Calculated properties

## Li6CoCl8 [Fm-3m, cubic]
SevenNet-0 (machine-learned potential) results
volume per atom: 18.2 Å³/atom
experiment: volume = 17.99 Å³/atom (diffraction)

## ordered W0.5Mo0.5Al5 [P312, trigonal], ε_biax = -2% in the (10-10) plane
SevenNet-l3i5 (machine-learned potential) results
volume per atom: 15.3 Å³/atom

## Cd3SSe2 [Immm, orthorhombic]
DFT (PBEsol) results
volume per atom: 21.3 Å³/atom

## ordered Mg0.5Zn0.5O [P4/mmm, tetragonal]
DFT (r2SCAN) results
volume per atom: 9.5 Å³/atom